crystal & symmetry & case & theory & remark & ionization potential (IP) [eV] & measured \\
\hline
alpha-PbF2 & Pnma & (010) face, t_film = 7.7 Å & r2SCAN & - & 6.91 & - \\
SnGe2SeTe2 & P3m1 & (11-20) face, t_film = 6.3 Å & PBE & - & 4.86 & - \\
zinc-blende SiGe & F-43m & (110) surface, 9.9 Å film, hydrogen-capped & LDA & - & 4.31 & - \\
InGaSb2 & P3m1 & (11-20) face, t_film = 4.5 Å & WC & - & 4.93 & - \\
HfZrSnSe6 & Cm & sheet, 2 layers & PBE+D3(BJ) & - & 5.71 & - \\
InGaSeTe & - & neutral Se-on-Te antisite in a sheet, calculated in a cell of 36 atoms & r²SCAN+rVV10 & doubtful & 5.31 & - \\
InAl2As3 & Imm2 & (010) face, t_film = 18.7 Å & HSEsol & - & 5.59 & - \\
B2NP & - & (11-20) film, about 7 Å thick (on the ordered crystal's own axes), with Sb for the outermost P & PBEsol+D3 & - & 4.40 & - \\
wurtzite ZnO & P63mc & (10-10) surface, 11.4 Å film & PBE+D4 & - & 5.81 & ionisation energy = 7.82 eV ((10-10) face) \\
GdGaO3 & C2/m & (001) face, t_film = 17.3 Å & PBEsol & - & 5.34 & - \\
Bi3SbSeTe5 & Cm & (010) face, t_film = 8.6 Å & PBE+D3 & - & 4.97 & - \\
InGaSe2 & - & sheet & HSE06@PBE & doubtful & 6.44 & - \\
P-Cu2WS4 & - & sheet, layer count 2 & PBE+D3(BJ) & - & 5.68 & - \\
Ga2AlAs3 & Imm2 & (010) face, t_film = 6.1 Å & revTPSS & - & 5.29 & - \\
GaAlAsSb & R3m & (11-20) face, t_film = 8.5 Å & HSE06 & - & 5.30 & - \\
TiVO4 & Pc & (010) face, t_film = 9.1 Å & r2SCAN & - & 5.71 & - \\
stishovite (SiO2) & - & (110) face, t_film = 14.8 Å & r2SCAN & - & 8.26 & SiO2 (amorphous): ionisation energy = 9.4 eV \\
BiSb & R3m & (11-20) face, t_film = 8.9 Å & PBEsol+D3 & - & 4.42 & - \\
GeSn2N4 & P21/m & (010) face, t_film = 8.3 Å & RPBE & - & 5.38 & - \\
Al2PAs & P3m1 & (11-20) face, t_film = 5.9 Å & PBE & - & 5.56 & - \\
In2AlAs2Sb & Imm2 & (100) face, t_film = 4.4 Å & RPBE & - & 5.03 & - \\
ferroelectric orthorhombic HfO2 & - & (100) face, t_film = 5.2 Å & PBE & - & 7.46 & - \\
MgCd3SSe3 & R3m & (11-20) face, t_film = 8.5 Å & PBEsol & - & 5.92 & - \\
Al2O3 & R-3 & (11-20) surface, 9.6 Å film & PBE & - & 7.30 & - \\